{"formula": "Cu3Ti-type Cu₃Sn", "xc": "r2SCAN", "lattice constant a [Å]": 4.282, "lattice constant b [Å]": 5.474, "lattice constant c [Å]": 4.800, "density [g/cm³]": 9.130, "mean distance to the nearest neighbour [Å]": 2.612, "shortest distance from Sn to its first shell of neighbours [Å]": 2.705, "measured": "a = 4.32, b = 5.49, c = 4.74 Å (diffraction, on the paper's own axes), density = 8.9 g/cm³ (orthorhombic Cu3Ti type)"}
{"formula": "CoNiAl₂", "sg": "No. 51", "case": "ε_biax = +2% in the (010) plane", "xc": "r2SCAN", "lattice constant a [Å]": 4.122, "lattice constant b [Å]": 2.761, "lattice constant c [Å]": 8.261, "density [g/cm³]": 6.061, "mean distance to the nearest neighbour [Å]": 2.467, "shortest distance from Co to its first shell of neighbours [Å]": 2.458}
{"formula": "NbW₂Mo₃Co₇", "sg": "No. 160", "xc": "r2SCAN", "lattice constant a [Å]": 4.764, "lattice constant c [Å]": 25.77, "density [g/cm³]": 11.42, "mean distance to the nearest neighbour [Å]": 2.484, "shortest distance from Mo to its first shell of neighbours [Å]": 2.669, "longest distance from Mo to its first shell of neighbours [Å]": 3.048}
{"formula": "MnFe₃Se₄", "sg": "No. 111", "xc": "PBEsol", "lattice constant a [Å]": 5.330, "lattice constant c [Å]": 5.297, "density [g/cm³]": 5.941, "mean distance to the nearest neighbour [Å]": 2.329}
{"formula": "alpha-PbO", "sg": "No. 129", "case": "ε_[110] = +2%, uniaxial", "xc": "r2SCAN+rVV10", "lattice constant a [Å]": 4.021, "lattice constant c [Å]": 4.927, "density [g/cm³]": 9.310, "mean distance to the nearest neighbour [Å]": 2.325, "shortest distance from Pb to its first shell of neighbours [Å]": 2.325, "longest distance from Pb to its first shell of neighbours [Å]": 2.325, "measured": "unstrained PbO (P4/nmm): a = 3.968, c = 4.999 Å (77 K, diffraction); unstrained PbO (litharge, tetragonal, P4/nmm): density = 9.334 g/cm³ (X-ray)"}
{"formula": "HfZr2S5Te", "sg": "P1", "xc": "HSE06+D3", "lattice constant a [Å]": 6.400, "lattice constant b [Å]": 6.401, "lattice constant c [Å]": 7.320, "density [g/cm³]": 4.802, "mean distance to the nearest neighbour [Å]": 2.575, "shortest distance from Hf to its first shell of neighbours [Å]": 2.525}
{"formula": "Ba₂BiSbO₆", "sg": "No. 148", "case": "ε_biax = -0.5% in the (0001) plane", "xc": "HSE06", "lattice constant a [Å]": 6.037, "lattice constant c [Å]": 14.77, "density [g/cm³]": 7.493, "mean distance to the nearest neighbour [Å]": 2.176, "shortest distance from Ba to its first shell of neighbours [Å]": 2.741, "longest distance from Ba to its first shell of neighbours [Å]": 2.741, "measured": "unstrained Ba2BiSbO6 (R-3): a = 6.059, c = 14.781 Å (diffraction)"}
{"formula": "AlB2-type HfB₂", "sg": "No. 191", "case": "ε_[11̄00] = +2%, uniaxial", "xc": "r2SCAN", "lattice constant a [Å]": 3.180, "lattice constant c [Å]": 3.461, "density [g/cm³]": 11.08, "mean distance to the nearest neighbour [Å]": 2.046, "shortest distance from B to its first shell of neighbours [Å]": 1.814, "longest distance from B to its first shell of neighbours [Å]": 1.850, "measured": "unstrained HfB2 (AlB2 type, P6/mmm): density = 11.2 g/cm³ (X-ray density); unstrained HfB2 (hexagonal, P6/mmm): a = 3.141 Å"}
{"formula": "BaPdF₅", "sg": "No. 71", "case": "ε_biax = +0.5% in the (001) plane", "xc": "r2SCAN", "lattice constant a [Å]": 4.412, "lattice constant b [Å]": 6.748, "lattice constant c [Å]": 8.926, "density [g/cm³]": 4.233, "mean distance to the nearest neighbour [Å]": 2.068, "shortest distance from Ba to its first shell of neighbours [Å]": 2.527}
{"formula": "Zn₂InSb₂", "sg": "No. 139", "case": "ε_biax = +1.2% in the (110) plane", "xc": "r2SCAN", "lattice constant a [Å]": 4.035, "lattice constant c [Å]": 15.70, "density [g/cm³]": 6.355, "mean distance to the nearest neighbour [Å]": 2.883, "shortest distance from Sb to its first shell of neighbours [Å]": 2.727, "longest distance from Sb to its first shell of neighbours [Å]": 2.727}
{"formula": "Tl₄CdHgSi₂Te₈", "sg": "No. 111", "xc": "r2SCAN", "lattice constant a [Å]": 8.561, "lattice constant c [Å]": 7.141, "density [g/cm³]": 7.003, "mean distance to the nearest neighbour [Å]": 2.836}
{"formula": "In₃Te₄", "sg": "No. 166", "xc": "r2SCAN+D3(BJ)", "lattice constant a [Å]": 4.270, "lattice constant c [Å]": 41.24, "density [g/cm³]": 6.538, "mean distance to the nearest neighbour [Å]": 2.933, "shortest distance from In to its first shell of neighbours [Å]": 2.864, "longest distance from In to its first shell of neighbours [Å]": 3.208, "measured": "a = 4.27, c = 40.9 Å (hR7)"}